Simulation summary

Q: What does HSE06@PBE give for the (110) surface of chalcopyrite AgInS2 (space group I-42d) (8.2 Å film)?
A: The calculated Eg (direct) is 2.207 eV.
As measured, bulk AgInS2 (chalcopyrite, I-42d) has a band gap of 1.9 eV (298 K, low-temperature form).

Q: What does r2SCAN give for the (11-20) surface of Ga2S3 (space group R-3) (9.3 Å film) (remark: doubtful: the cells may differ in a second way, such as a distortion that only some of them made, so their differences needn't come from the stated change)?
A: The calculated Eg (direct) is 1.474 eV.
As measured, bulk Ga2S3 (monoclinic, Cc) has a band gap of 3.05 eV (single crystal, 300 K, thermoreflectance).

Task: estimate the PW91 result for the CaC2-type barium dioxide(001) surface (13.8 Å film).
Answer: calculated Eg (direct) 2.494 eV

Task: estimate the PBEsol result for the orthorhombic ordered Sn₀.₂₅Si₀.₇₅(001) surface (space group No. 63) (8.0 Å film, hydrogen-capped).
Answer: calculated Eg (direct) 1.090 eV

Q: What does PBEsol give for the monoclinic AlAs₂Ga₃P₂(010) surface (space group No. 8) (7.9 Å film)?
A: The calculated Eg (direct) is 1.474 eV.

Task: estimate the HSE06@PBE result for monoclinic Mg₂N₆Si₃Zn (space group No. 8).
Answer: calculated Eg (direct) 2.600 eV

Task: estimate the HSE06@PBE result for the monoclinic zirconium(IV) oxide(010) surface (space group No. 14) (7.9 Å film).
Answer: calculated Eg (direct) 3.575 eV
Measurements on bulk ZrO2 (monoclinic, P21/c) find a smallest direct gap of 5.3 eV (electron energy loss spectroscopy).

Task: estimate the PBE result for the (100) surface of SnGeSi (space group Imm2) (8.2 Å film, hydrogen-capped).
Answer: calculated Eg (direct) 0.954 eV

Task: estimate the PBE0@PBE result for the (100) surface of GaAl4P3As2 (space group Imm2) (7.9 Å film).
Answer: calculated Eg (direct) 2.687 eV

Q: What does HSE06@PBE give for Al2O3 (space group Pnnm)?
A: The calculated Eg (direct) is 5.138 eV.
Experiment gives Al2O3 (R-3c) a band gap of 8.8 eV.

Task: estimate the HSE03 result for the tetragonal ordered Mg₀.₅Zn₀.₅O(110) surface (space group No. 123) (8.5 Å film).
Answer: calculated Eg (direct) 4.013 eV
As measured, Mg0.5Zn0.5O (alloy, P63mc) has a band gap of 4.5 eV (film).

Q: What does r2SCAN give for a (110)-oriented film of AlAs (aluminium arsenide) (about 12 Å thick)?
A: The calculated Eg (direct) is 1.948 eV.